DFT results

## CsOH (cesium hydroxide) (#36)
vdW-DF3-opt2 results
average volume per atom: 17.9 Å^3/atom

## Sr-åkermanite (strontium magnesium disilicate)
optB86b-vdW results
a: 8.031 Å
lattice parameter c: 5.169 Å
experimental value: a = 8.01, c = 5.164 Å (powder X-ray diffraction)

## hexagonal terbium indate (#185)
r²SCAN0 results
average volume per atom: 13.9 Å^3/atom
experimental value: volume = 14.14 Å³/atom (273 K, diffraction)

## rutile chromium dioxide (#136)
PBE+U results
formation energy: -2.08 eV/atom
experimental value: formation enthalpy = -143 kcal/mol

## fcc Ir (Fm-3m)
r²SCAN+rVV10 results
a: 3.833 Å
experimental value: a = 3.84 Å

## Be₂C (beryllium carbide) (#225)
optB88-vdW results
bulk modulus: 204 GPa

## Ba2ZrS4 (I4/mmm)
r²SCAN+D4 results
a: 4.968 Å
lattice parameter c: 15.779 Å
experimental value: a = 4.854, c = 15.911 Å (single crystal, 100 K, single-crystal X-ray diffraction)

## stannite-type copper cadmium tin selenide
revPBE+D3 results
formation energy: -0.25 eV/atom

## BaFeSi4O10 (P4/ncc)
B3LYP results
computed direct band gap: 4.59 eV

## Heusler Ru2MnSi (Fm-3m)
r²SCAN+D3 results
a: 5.859 Å
experimental value: a = 5.887 Å (L21, 298 K)

## TaTlS₃ (#62), geometry optimized with r2SCAN
hybrid DFT (HSE06) results
computed direct band gap: 1.12 eV
experimental value: band gap = 0.78 eV (chain structure of edge-sharing double octahedra, powder, optical measurement)

## BaMnF₄ (barium manganese fluoride) (#36)
r²SCAN+D3 results
formation energy: -3.57 eV/atom

## tetragonal lanthanum oxychloride (#129)
revPBE results
computed direct band gap: 4.15 eV

## SrHfO3 (Pnma)
HSEsol results
computed band gap Eg: 5.81 eV
experimental value: SrHfO3 (Pnma): band gap = 6.1 eV (film, spectroscopic ellipsometry)

## perovskite potassium magnesium fluoride (#221)
hybrid DFT (HSE06) results
a: 4.005 Å
experimental value: a = 3.973 Å (perovskite)

## MgB₄ (magnesium tetraboride) (#62)
vdW-DF-cx results
computed band gap Eg: 0.34 eV

## zinc-blende aluminum phosphide (#216)
vdW-DF2 results
remark: without LO-TO splitting
highest optical phonon frequency at Γ: 414 1/cm
experimental value: zone-centre TO phonon = 440.3 cm⁻¹

## SbF₃ (antimony trifluoride) (#40)
r²SCAN-L results
a: 7.258 Å
b lattice parameter: 7.471 Å
lattice parameter c: 4.901 Å
experimental value: a = 7.26, b = 7.46, c = 4.95 Å (diffraction, on the paper's own axes)

## Bi₄GeTe₇ (#164)
rVV10 results
a: 4.465 Å
lattice parameter c: 24.341 Å
experimental value: a = 4.352, c = 23.925 Å (hexagonal)

## LuPrSe₃ (#63)
HSEsol results
remark: 4f levels left out
computed direct band gap: 1.48 eV

## PbBiO2Cl (Cmcm)
B3LYP results
a: 5.731 Å
b lattice parameter: 13.010 Å
lattice parameter c: 5.658 Å
experimental value: a = 5.627, b = 12.425, c = 5.575 Å (diffraction, on the paper's own axes)

## BiAgP₂S₆ (#2)
HSEsol results
average volume per atom: 22.1 Å^3/atom
experimental value: volume = 21.67 Å³/atom (293 K, diffraction)

## ZnErCsSe₃ (#63)
rVV10 results
remark: 4f levels left out
computed direct band gap: 1.95 eV
experimental value: optical gap = 2.56 eV (for the face normal to the 10.9 Å axis, at an unstated temperature, by optical absorption, on a single crystal)

## AlB2-type scandium diboride
MACE-MPA-0 (a learned potential that was trained on PBE), at its own relaxed structure and not DFT's results
average volume per atom: 10.0 Å^3/atom
experimental value: volume = 10.08 Å³/atom (diffraction)